* Ti2CoCu (P21/m): LDA volume per atom 13.0 Å³ per atom
* Ti5Pd3Si8 (Pm): PBEsol volume per atom 14.4 Å³ per atom
* ordered InTe0.5S0.5 (Pmn21): rev-vdW-DF2 volume per atom 28.7 Å³ per atom
* Al4P3N (P-43m): PET-OMat-S (machine-learned potential) volume per atom 17.7 Å³ per atom
* ordered Sn0.25Si0.25Ge0.5 (P31m): PET-OMat-S (machine-learned potential) volume per atom 25.9 Å³ per atom
* HfCl4 (P2/c): PBE+D3(BJ) volume per atom 27.3 Å³ per atom; vs experimental value: volume = 27.35 Å³/atom (diffraction)
* TiSiC2 (P3m1): PET-OMAD-S+D3(BJ) (machine-learned potential) volume per atom 11.4 Å³ per atom
* bcc Fe (Im-3m): PBEsol volume per atom 10.8 Å³ per atom; vs experimental value: volume = 11.73 Å³/atom (diffraction)
* ordered Al0.125In0.125Ga0.75N (Cm): r²SCAN volume per atom 11.8 Å³ per atom
* LuYB8 (Pmc21): PBEsol volume per atom 9.8 Å³ per atom
* Fe5Co2 (C2/m): PET-OMat-S (machine-learned potential) volume per atom 11.5 Å³ per atom
* zinc-blende AlP (F-43m): PBE+rVV10L volume per atom 20.7 Å³ per atom
* La2YScO6 (Cm): MACE-MPA-0+D3(BJ) (machine-learned potential) volume per atom 14.5 Å³ per atom
* wurtzite AlAs (P63mc): PBE+D3(BJ) volume per atom 23.1 Å³ per atom; vs experimental value: AlAs (F-43m): volume = 22.67 Å³/atom (diffraction)
* L12 TaCo3 (Pm-3m): PET-OMat-S (machine-learned potential) volume per atom 12.0 Å³ per atom; vs experimental value: volume = 12.36 Å³/atom (diffraction)
* WP (I41md): PET-OMat-S (machine-learned potential) volume per atom 14.7 Å³ per atom; vs experimental value: WP (Pnma): volume = 14.39 Å³/atom (diffraction)